Calculated properties

monoclinic Si$_3$O$_5$(OH)$_2$ (space group C2) by r²SCAN -> theoretical bandgap energy 6.4 eV
cubic Ge(SeO$_3$)$_2$ (space group Pa$\bar{3}$) by GW (G0W0@r2SCAN) -> theoretical bandgap energy 6.0 eV; vs observed: Ge(SeO3)2 (P21/c): band gap 5.27 eV (powder, optical diffuse reflectance)
monoclinic Cs$_3$PaO$_4$ (space group C2) by r²SCAN -> theoretical bandgap energy 1.1 eV
Be3N2 (space group Ia-3) by HSE -> theoretical bandgap energy 4.6 eV; vs observed: Be3N2 (Ia-3): band gap 3.8 eV (film, ellipsometry)
orthorhombic NiPt(CN)$_4$ (space group Cmmm) by r²SCAN -> theoretical bandgap energy 2.4 eV
Zr4SiTe2Cl2 (space group I4/mmm) by r2SCAN+rVV10 -> theoretical bandgap energy 0.0 eV
monoclinic MoP$_3$ (space group P2$_1$/m), NM calculation by r²SCAN -> theoretical bandgap energy 0.0 eV
monoclinic Li$_2$C$_2$O$_4$ (space group P2$_1$/c) by HSE -> theoretical bandgap energy 5.2 eV
Ra2LaBiO6 (space group I4/m) by HSE -> theoretical bandgap energy 3.6 eV
monoclinic LuTaO$_4$ (space group P2$_1$) by HSE -> theoretical bandgap energy 5.3 eV
CaIn2As2 (space group P63/mmc) by HSE -> theoretical bandgap energy 0.6 eV
orthorhombic Ca$_2$RuO$_4$ (space group Pbca) by HSE -> theoretical bandgap energy 2.0 eV